Computed values

compound	space group	case	functional	remark	result	experimental value
In3Al2GaSe4Te2	-	sheet, +0.75% uniaxial strain along a shortest lattice vector	PBE+D4	-	ionisation energy 5.63 eV	-
tetragonal HfWS5	I4mm, #107	-	DFT (PBE)	-	crystal density 3.545 g/cm^3; nearest-neighbor distance averaged over all atoms 2.295 Å; unit-cell edge length a 6.509 Å; lattice constant c 11.56 Å; mean S-site bond distance (CN = 2) 2.361 Å	-
tetragonal Hf2Nb2CrN5	I4/mmm, #139	(001) biaxial strain, ε_∥ = +2.4%, ε_⊥ = 0	DFT (PBEsol)	-	nearest-neighbor distance averaged over all atoms 2.128 Å; shortest bond length from N to its first coordination sphere 2.046 Å; longest N bond length in the first coordination shell 2.317 Å	-
L12 Pt3Fe	Pm-3m	-	DFT (PBE)	not the ground state	DOS near E_F (about ±0.2 eV) 1.075 states/eV per atom; Fermi-surface average of v_F 3.221 10⁵ m/s; spin polarization around the Fermi energy -34.28 %; maximum local spin moment 3.133 μB	ordered moment = 3.3 μB (for Fe, neutron diffraction)
PbBi2ZrO6	R32	at 6 GPa	r2SCAN meta-GGA	-	reciprocal of the direction-averaged inverse hole effective mass 0.682 mₑ	-
monoclinic CdZnSeTe	Pm, #6	biaxially strained by +2% in the (001) plane	HSE06@PBE	-	computed E_g^dir 1.294 eV	-
Li2InSn	Fm-3m	-	DFT (PBEsol)	without LO-TO splitting	maximum zone-center phonon frequency (no LO-TO splitting) 294 cm⁻¹	-
rhombohedral Ni3Fe	R-3m, #166	-	r2SCAN+rVV10	-	magnetic moment per atom 1.23 μB per atom	Ni3Fe (Pm-3m): saturation moment per atom = 1.183 μB (magnetic induction)